DFT results

With WC, we obtain for SrGeSSe [P4/mmm] an average volume per atom of 24.8 Å^3/atom.
With PBEsol, we obtain for ZnGa2GeN4 [Pm] (on the lattice of ZnAl2GeN4) (remark: without LO-TO splitting) a top zone-centre optical mode of 798 cm-1.
With PBEsol, we obtain for SrPdP [P-6m2] (remark: without LO-TO splitting) a top zone-centre optical mode of 310 cm-1.
With HSE06, we obtain for Pd7Zn [Fm-3m] a heat of formation of -0.24 eV atom⁻¹.
Calculations on HfNb3Se6 [R-3] with DD-r2SCANH yield a theoretical electronic band gap of 1.01 eV.
With PBEsol, we obtain for Pb8S3SeTe4 [R-3m] a C13 of 39.63 GPa, a C33 of 71.40 GPa, a C44 of 46.83 GPa, a Poisson's ratio from the Hill-averaged bulk and shear moduli of 0.262, a polycrystalline longitudinal sound velocity of 3.304 km/s and a speed of sound (shear waves, polycrystal) of 1.876 km/s.
Calculations on Mg2PbSiSb4 [I-4] (-0.8% biaxial strain in the (001) plane) with PBEsol (remark: doubtful: the gap is so narrow that the bands may be crossed or inverted) yield a theoretical smallest direct gap of 0.288 eV.
Calculations on LaAl2Sb [P4/mmm] with MS-B86bl (remark: doubtful) yield an avg. Fermi velocity vF of 6.075 10⁵ m/s.
Calculations on PtRh [P4/mmm] with HSE06 (remark: doubtful) yield an avg. Fermi velocity vF of 4.731 10⁵ m/s.
Calculations on HgZn4S4Se [R3m] with r2SCAN yield an average electron effective mass of 0.14 m₀.
Calculations on WMoSi2C4 [P3m1] with PET-OMat-S (machine-learned potential) yield an average volume per atom of 11.6 Å^3/atom.
Calculations on TiV2Ru [F-43m] (at 9 GPa) with HSE06 yield a lowest optical phonon frequency at Γ (imaginary shown as negative) of 227.3 cm-1.
With HSE06, we obtain for ScZnAlO4 [Imma] (on the lattice of ScZnGaO4) a theoretical electronic band gap of 4.99 eV.
With rMS-RPBEl, we obtain for Rb2NaAgTiSe4 [C222] (at 2 GPa) a theoretical smallest direct gap of 1.637 eV.
Calculations on HfSi5C6 [R3] with GFN1-xTB (tight binding) yield a theoretical electronic band gap of 1.59 eV.
Calculations on CuPS [Pnma] with PBEsol yield a heat of formation of -0.27 eV atom⁻¹.
With PBEsol, we obtain for Cd3Al3Sb2AsSe3 [Cm] a K0 of 55 GPa.
Calculations on MgHgSe2 [Pmn2_1] with PBEsol yield an average volume per atom of 27.5 Å^3/atom.
Calculations on FeRhNi4 [Amm2] with PBEsol (remark: without LO-TO splitting) yield a top zone-centre optical mode of 291 cm-1.
Calculations on ZrNiCuIn [F-43m] with SCAN+rVV10 yield an average volume per atom of 15.5 Å^3/atom.
Calculations on BaPbF6 [R-3m] with optB88-vdW yield an average volume per atom of 16.3 Å^3/atom. As measured, BaPbF6 (R-3m) has a volume of 15.08 Å³/atom (diffraction).
Calculations on YVOSe2 [C2/m] with HSE06 (remark: doubtful) yield a theoretical electronic band gap of 0.53 eV.
Calculations on IrAuCu2 [R3m] with PET-OMat-S (machine-learned potential) (remark: without LO-TO splitting) yield a top zone-centre optical mode of 239 cm-1.
With HISS+SOC, we obtain for HfSnTe4 [I-4] a theoretical smallest direct gap of 1.287 eV.
Calculations on nickel monoxide (NiO) [R-3m] with rigid-ion Morse (force field) yield an average volume per atom of 9.2 Å^3/atom. Experimentally, NiO (Fm-3m) has a volume of 9.12 Å³/atom (diffraction).
Calculations on La2AlSi [Pmc2_1] with vdW-DF3-opt2 yield an average volume per atom of 26.9 Å^3/atom.
With N12, we obtain for Cd5S4Se [Imm2] a theoretical electronic band gap of 1.02 eV.
With HSE06, we obtain for Nb4C3 [I4/mmm] (on the lattice of W4C3) a theoretical electronic band gap of 0.00 eV.
Calculations on In3Se2SF3 [R32] with PET-MAD-S 1.6+D3(BJ) (machine-learned potential) yield a lowest optical phonon frequency at Γ (imaginary shown as negative) of -125.8 cm-1.
With r2SCAN, we obtain for Cs2PuBr6 [P-3m1] a magnetization M of 0.44 μ_B/atom.
With HSE06, we obtain for LuZn [Pm-3m] (on the lattice of ZrZn) a theoretical electronic band gap of 0.00 eV.
With PBEsol, we obtain for Sc2PN [P4/mmm] (at 1.5 GPa) a lowest optical phonon frequency at Γ (imaginary shown as negative) of -157.6 cm-1.